Calculated properties

- tungstenite (WS2) (P6_3/mmc, no. 194): r²SCAN+D3(BJ) (remark: without LO-TO splitting) highest optical phonon frequency at Γ 444 1/cm; vs experiment: highest zone-centre phonon = 438 cm⁻¹ (at 300 K, by infrared reflectance, on a pressed pellet)
- La2YLuO6 (P2_1/c, no. 14): r²SCAN (remark: without LO-TO splitting) highest optical phonon frequency at Γ 620 1/cm
- BaPdZn2 (R-3m, no. 166), +2.4% biaxial strain in the (0001) plane: PET-OMAD-S (machine-learned potential) (remark: without LO-TO splitting) highest optical phonon frequency at Γ 157 1/cm
- L21 ZrPd2Al, +3% biaxial strain in the (001) plane: r²SCAN (remark: without LO-TO splitting) highest optical phonon frequency at Γ 268 1/cm
- TlNbOBr4 (C2), at 4 GPa: r²SCAN+rVV10 (remark: without LO-TO splitting) highest optical phonon frequency at Γ 646 1/cm
- antiperovskite Sr3SnO (Pm-3m), +2.4% biaxial strain in the (001) plane, other dimensions held: N12 (remark: without LO-TO splitting) highest optical phonon frequency at Γ 254 1/cm
- Ga3AlPAs3 (Amm2): HSE06 (remark: without LO-TO splitting) highest optical phonon frequency at Γ 382 1/cm
- CIN (R3m), at 1 GPa: rVV10 (remark: without LO-TO splitting) highest optical phonon frequency at Γ 2143 1/cm; vs experiment: CIN (R3m) at ambient pressure: highest zone-centre phonon = 2172 cm⁻¹ (78 K, Raman)
- NaGaVO4 (I-4, no. 82): r²SCAN (remark: without LO-TO splitting) highest optical phonon frequency at Γ 828 1/cm
- Ca2RhGaN (P4/mmm, no. 123): r²SCAN (remark: without LO-TO splitting) highest optical phonon frequency at Γ 729 1/cm
- Nb2MoZn (P4/mmm), -2.25% uniaxial strain along [110], other dimensions held: PBEsol (remark: without LO-TO splitting) highest optical phonon frequency at Γ 262 1/cm
- ε-Au3In, at 6 GPa: PBEsol (remark: without LO-TO splitting) highest optical phonon frequency at Γ 173 1/cm